Simulation summary

At the HSE06 level, Mn3Fe4V6O24 (space group P-1) shows a calculated E_g^dir of 2.29 eV. According to HSE06, Ca2MgSb2 (space group Cmc21) has a calculated E_g^dir of 1.34 eV, a calculated fundamental gap including spin–orbit effects of 0.85 eV and a calculated minimum vertical band gap in the presence of SOC of 1.23 eV. At the HSE06 level, Li2MnV2S6 (space group C2/m) shows a calculated E_g^dir of 0.23 eV. According to HSE06, Ba2InRhO6 (space group Fm-3m) has a calculated E_g^dir of 1.36 eV. At the HSE06 level, Sc2O2Se (space group P-3m1) shows a calculated E_g^dir of 2.92 eV, a calculated fundamental gap including spin–orbit effects of 1.95 eV and a calculated minimum vertical band gap in the presence of SOC of 2.78 eV. According to HSE06, NaCr3V2Se8 (space group C2/m) has a calculated E_g^dir of 0.56 eV. According to HSE06, Rb3KAg2Sb2 (space group Pm) has a calculated E_g^dir of 1.84 eV, a calculated fundamental gap including spin–orbit effects of 1.72 eV and a calculated minimum vertical band gap in the presence of SOC of 1.81 eV. According to r2SCAN+U, CaMnO3 (space group Cmcm) has a calculated E_g^dir of 1.03 eV. When CaMnO3 (Pnma) is measured, the band gap is 1.55 eV (onset of optical conductivity). According to r2SCAN+rVV10, K8Bi2Se (space group Immm) has a calculated E_g^dir of 0.58 eV and a calculated fundamental gap including spin–orbit effects of 0.22 eV. At the HSE06 level, MgRhPuO6 (space group P-31c) shows a calculated E_g^dir of 1.95 eV. According to HSE06, C7H3Cl2NO4 (space group P-1) has a calculated E_g^dir of 3.38 eV and a calculated fundamental gap including spin–orbit effects of 3.36 eV. According to HSE06, LiCaPaF8 (space group I-4) has a calculated E_g^dir of 6.50 eV, a calculated fundamental gap including spin–orbit effects of 6.13 eV and a calculated minimum vertical band gap in the presence of SOC of 6.14 eV.